DFT results

PET-OMAD-S (machine-learned potential) predicts that Ta2Nb9 (C2/m) has a minimum optical phonon frequency ω_min at the Γ point (imaginary modes negative) of 77.44 cm^-1.

MACE-MPA-0 (machine-learned potential) gives V2Ag5 (I4/mmm) (remark: doubtful: it relaxed to a cell whose proportions differ from the given one's by over 8%) a minimum optical phonon frequency ω_min at the Γ point (imaginary modes negative) of 43.18 cm^-1.

r2SCAN+D3(BJ) gives PdNb2S6 (C2/m) (at 0.5 GPa) a lattice parameter a of 11.69 Å, a b of 3.270 Å, a lattice parameter c of 9.894 Å, a ρ_calc of 4.700 g/cm3, a mean distance to the closest neighbouring atom of 2.397 Å and a shortest bond length from S to its first coordination sphere of 2.325 Å.

PBEsol gives Ta4AuC2Bi (P-6m2) a volume per atom of 15.4 Å³ per atom.

PBEsol gives SrNiCu4 (P-6m2) an electronic DOS in a window of about ±0.2 eV centered on the Fermi energy of 0.328 states/eV per atom.

LDA predicts that CsNpCuS3 (Cmcm) (+3% uniaxial strain along [010]) has a volume per atom of 24.3 Å³ per atom. Experiment gives unstrained CsNpCuS3 (Cmcm) a volume of 25.55 Å³/atom (100 K, diffraction).

HSE06+D3 gives GeS2 (P4_2/nmc) (at 3 GPa) a computed band gap of 2.50 eV. In the lab, GeS2 (phase not stated) at ambient pressure shows a band gap of 3.4 eV.

PBEsol gives Si3C2Sn (P3m1) an electronic DOS in a window of about ±0.4 eV centered on the Fermi energy of 0.148 states/eV per atom.

mBEEF gives ScPt2Pb (Cmcm) an electronic DOS in a window of about ±0.2 eV centered on the Fermi energy of 0.456 states/eV per atom.

LDA gives Hf2Pd3Au4 (C2/m) (+2.4% uniaxial strain along [010]) an electronic DOS in a window of about ±0.2 eV centered on the Fermi energy of 0.344 states/eV per atom.

MACE-MPA-0 (machine-learned potential) gives FeB4 (Pnnm) (+3% uniaxial strain along [010], other dimensions held) an energy relative to the unstrained structure of 13.24 meV atom⁻¹ and a uniaxial stress σ (positive in tension) of 19.33 GPa.

PET-OMat-S (machine-learned potential) gives CoPdZrSi2 (F222) an enthalpy of formation of -0.77 eV/atom.

SevenNet-0 (machine-learned potential) predicts that SrCaCuO2F2 (Cmcm) has a minimum optical phonon frequency ω_min at the Γ point (imaginary modes negative) of 82.25 cm^-1.

r2SCAN predicts that Mg4La2AuAg (Amm2) (+3.6% biaxial strain in the (010) plane) has a lattice parameter a of 8.443 Å, a b of 13.24 Å, a lattice parameter c of 10.95 Å, a ρ_calc of 5.530 g/cm3, a mean distance to the closest neighbouring atom of 2.943 Å and a shortest bond length from Ag to its first coordination sphere of 2.870 Å.

SCAN+rVV10 gives YNaGe2S4 (P2/m) a computed band gap of 1.38 eV.

HSE06 predicts that Mg3PN3 (P6_3/mmc) has a volume per atom of 12.9 Å³ per atom.

GFN1-xTB (tight binding) predicts that SnPb4Se5 (R-3m) (-2.4% uniaxial strain along [1-100]) has a volume per atom of 25.1 Å³ per atom.

PET-OMAD-S+D3(BJ) (machine-learned potential) gives C18H10S2 (P2_1/c) an enthalpy of formation of 0.03 eV/atom.

PBEsol predicts that MoFe3 (Pm-3m) has an elastic stiffness c12 of 234.9 GPa, an elastic stiffness c44 of 192.9 GPa, a highest spin magnetic moment among all atomic sites of 0.657 Bohr magnetons, a Poisson's ratio (Voigt–Reuss–Hill average) of 0.301, a polycrystalline longitudinal elastic wave velocity vl of 6.843 km s⁻¹ and a transverse elastic wave velocity in the polycrystal of 3.648 km s⁻¹.

PBEsol gives MnNi3Co3Pt (P4mm) a volume per atom of 11.3 Å³ per atom.

r2SCAN+rVV10 gives Sr2CdO2I2 (C2/m) an enthalpy of formation of -2.26 eV/atom.

HSE06 gives Y2Se3 (P-3m1) (+0.75% shear strain between [1-100] and [0001]) a threshold energy for strong absorption (10 per micrometer) of 2.764 eV, an optical reflectance for 589 nm light of 27.86 %, a n at 589 nm of 3.236, a 589 nm extinction coefficient of 0.000, a n at 193 nm of 2.070 and a 193 nm extinction coefficient of 2.213.

rVV10 predicts that TaVZr2Se8 (P-1) has a volume per atom of 24.2 Å³ per atom.

r2SCAN+rVV10 gives TaMo2W3Al2 (C2) (-1% biaxial strain in the (001) plane) a computed band gap of 0.00 eV.

r2SCAN gives Sc5Ga3 (P63/mcm) (on the lattice of Sc5Pb3) a computed band gap of 0.00 eV.

r2SCAN gives ordered MnFe2Si0.5Ge0.5 (P4/mmm) (remark: doubtful: it relaxed to a cell whose proportions differ from the given one's by over 8%) an electronic DOS in a window of about ±0.2 eV centered on the Fermi energy of 0.661 states/eV per atom, a DOS spin polarization near EF of -2.54 %, a Hill-averaged shear modulus GH of 68.62 GPa, an E_VRH of 179.7 GPa, an elastic stiffness c11 of 306.1 GPa and an elastic stiffness c12 of 4.62 GPa.

MACE-MPA-0 (machine-learned potential) gives V7Ir (I4/mmm) an elastic stiffness c44 of 57.89 GPa, a Poisson's ratio (Voigt–Reuss–Hill average) of 0.355, a polycrystalline longitudinal elastic wave velocity vl of 5.969 km s⁻¹, a transverse elastic wave velocity in the polycrystal of 2.829 km s⁻¹ and a θD^el of 398.1 K.

PBEsol predicts that Mg4S2SeTe (P3m1) has a hole eff. mass (directional harmonic avg.) of 0.469 m₀, a Hill-averaged shear modulus GH of 14.38 GPa, an E_VRH of 39.22 GPa, an elastic stiffness c11 of 70.44 GPa and an elastic stiffness c12 of 40.19 GPa.

PET-OMat-S (machine-learned potential) predicts that Ca2Pt2In (Immm) (remark: without LO-TO splitting) has a highest-frequency Γ mode without LO–TO splitting of 198 cm^-1.

HSE06 gives ordered Sn2CTe0.5Se0.5 (P-6m2) (at 3 GPa) an electronic DOS in a window of about ±0.2 eV centered on the Fermi energy of 0.293 states/eV per atom.

PBEsol predicts that V3PtB4 (Pmmm) has an enthalpy of formation of -0.72 eV/atom.

PBEsol+SOC predicts that UCo4B (P6/mmm) (remark: doubtful) has a magnetic moment per atom of 0.16 μ_B/atom.